Computed values

Calculations on a neutral missing Mo atom (V_Mo) in rhombohedral MoSe2 (selenium-rich, 36 atoms/cell) with SevenNet-l3i5 (machine-learned potential) (remark: doubtful: it includes the strain energy of another functional's geometry) yield a defect formation enthalpy ΔHf of 1.49 eV. With GFN1-xTB (tight binding), we obtain for a neutral missing S atom (V_S) (6-fold site) in Nb3S4 (niobium sulfide) (space group P63/m) (28 atoms per supercell) a D(E) averaged from about 0.4 eV below to about 0.4 eV above EF of 0.882 states/eV per atom. Calculations on a Rh dopant on a Ni site (Rh_Ni) (8-fold site) in intermetallic IrCo2Ni3Al6 (space group Fmmm) (1 in every 6 substituted) with PBE yield a D(E) averaged from about 0.4 eV below to about 0.4 eV above EF of 0.523 states/eV per atom and a spin polarization P close to the Fermi level of -0.91 %. Calculations on NbSi3C4 (space group R3m) with PBEsol (remark: without LO-TO splitting) yield a highest-frequency Γ mode without LO–TO splitting of 820 cm-1. With LDA, we obtain for the (111) surface of antifluorite K2Se (space group Fm-3m) (12.9 Å film) a mean nearest-neighbour distance of 3.216 angstrom, a separation of the film's two opposite outermost atomic planes of 10.76 angstrom and a closest atom–atom distance of 3.207 angstrom. Calculations on Ca2SbBr(11-20) (space group P-6m2) (5.3 Å thick) with AM05 yield a calculated Eg^dir of 1.806 eV. With LDA, we obtain for a (001)-oriented surface of Co2NiSi6 (cobalt nickel silicide) (space group Immm) (11.2 Å thick) a vacuum work function of 5.16 eV. With HSE06@PBE, we obtain for a neutral O interstitial (O_i) in Ga3AlO6 (gallium aluminum oxide) (space group Cm) (30 atoms per supercell) a calculated max. energy gap near EF of 4.258 eV and a calculated E_LUMO − E_HOMO of 4.258 eV. Measurements on Al0.5Ga1.5O3 (alloy, monoclinic beta, C2/m) find a band gap of 5.15 eV (film, XPS energy loss onset). Calculations on a (100)-oriented surface of Na3VO4 (sodium vanadium oxide) (space group I-42m) (7.5 Å thick) with LDA yield an ionization potential (IP) of 5.60 eV. With TPSS, we obtain for Sc substituting for Ti (11-fold site) in Ti (space group P6/mmm) (11.1% Sc) a D(E) averaged from about 0.4 eV below to about 0.4 eV above EF of 1.160 states/eV per atom. Calculations on intermetallic TiNbMo2(010) (space group Imm2) (6.6 Å thick) with PBE yield a vacuum work function of 4.53 eV. Calculations on Ge3Si5 (space group Amm2) with LDA yield a volume per atom of 20.3 Å³ per atom. With PBEsol, we obtain for a (010)-oriented surface of Ta2O5 (tantalum oxide) (space group Cmmm) (6.5 Å thick) a calculated energy band gap of 1.86 eV. As measured, bulk Ta2O5 (phase not stated) has a band gap of 4.2 eV (300 K). Calculations on a neutral Hf vacancy in HfSnO4 (space group F-43m) (24-atom cell, from the pure elements) with MACE-MPA-0 (machine-learned potential) yield a defect formation enthalpy ΔHf of 17.19 eV. Calculations on LiI (space group Fm-3m) with r2SCAN yield a formation energy of -1.49 eV atom⁻¹. Experimentally, LiI (Fm-3m) has a formation enthalpy of -64.8 kcal/mol (single crystal, 298 K). Calculations on a sheet of BN (space group P-6m2) (2 layers) with HSE06 yield a calculated Eg^dir of 5.954 eV. Measurements on BN (hexagonal (h-BN), P63/mmc) find a smallest direct gap of 6.4 eV (film, 300 K, photocurrent spectroscopy). Calculations on L12 Al3Li(111) (7.0 Å thick) with r2SCAN yield a vacuum work function of 4.04 eV. With PBEsol, we obtain for a neutral missing Ga atom (V_Ga) in intermetallic LaGa2 (space group Cmmm) (-2.4% biaxial strain in the (11-20) plane, 24-atom supercell) a D(E) averaged from about 0.4 eV below to about 0.4 eV above EF of 0.701 states/eV per atom. With PBE, we obtain for a Sn dopant on a Sb site (Sn_Sb) (next to 6 Te) in a sheet of GeSb2SeTe3 (x_Sn = 12.5%) (remark: doubtful) a vacuum work function of 4.21 eV. With PBE, we obtain for the (11-20) surface of Cu2PBr (space group R3m) (7.3 Å film) (remark: doubtful: the cells may differ in a second way, such as a distortion that only some of them made, so their differences needn't come from the stated change) a vacuum work function of 5.20 eV. With PBEsol, we obtain for Pb2MoWO8 (lead molybdenum tungsten oxide) (space group I-4) an electron effective mass of 1.08 mₑ. Calculations on neutral Br on the Li site (Br_Li) in rocksalt LiBr (space group Fm-3m) (lithium-rich, 54 atoms/cell) with PBE yield a defect formation enthalpy ΔHf of 8.05 eV. With PBEsol, we obtain for a (010)-oriented surface of AuCuSb (gold copper antimonide) (space group Pmm2) (10.5 Å thick) a mean nearest-neighbour distance of 2.642 angstrom, a separation of the film's two opposite outermost atomic planes of 8.443 angstrom and a closest atom–atom distance of 2.576 angstrom. Calculations on intermetallic MnNiAl2 (space group P4/mmm) with PBE yield a D(E) averaged from about 0.2 eV below to about 0.2 eV above EF of 0.455 states/eV per atom, an average band velocity magnitude at EF of 4.373 10⁵ m/s, a spin polarization P close to the Fermi level of -21.94 % and a maximum local spin moment of 2.182 μ_B. With r2SCAN+D3(BJ), we obtain for a two-dimensional (2D) nanosheet of CuI-V (1 monolayer) an ionization potential (IP) of 4.90 eV. When CuI (F-43m) is measured, the ionisation energy is 5.2 eV. With PBEsol+D3(BJ), we obtain for the (0001) surface of In (space group P63/mmc) (8.3 Å film) a surface formation energy of 0.73 J/m2. Experiment gives In (I4/mmm) a mean surface energy of 0.63 J/m² (generally measured just below melting point). Calculations on intermetallic PdPt5Ga2 (space group I4/mmm) with PBE yield a formation energy of -0.43 eV atom⁻¹. Calculations on intermetallic NiCuAl3(11-20) (space group P-3m1) (4.1 Å thick) with r2SCAN (remark: doubtful) yield a D(E) averaged from about 0.2 eV below to about 0.2 eV above EF of 0.560 states/eV per atom. Calculations on an As dopant on a Si site (As_Si) (site 2 of 2) in Ge5Si (space group P3m1) (1 in every 6 substituted) with rVV10 (remark: doubtful: it includes the strain energy of another functional's geometry) yield a substitution energy E_sub of 0.24 eV. With PBEsol, we obtain for the (100) surface of Ta5VC6 (space group C2/m) (19.8 Å film) (remark: doubtful: it includes the strain energy of another functional's geometry) a surface formation energy of 1.52 J/m2. Calculations on AuAlSe2 (space group Pmn21) with LDA yield a calculated Eg^dir of 0.345 eV. Calculations on anti-PbCl2-type Rb2S(010) (10.1 Å thick) with PBE+D3 yield an EA of 0.36 eV.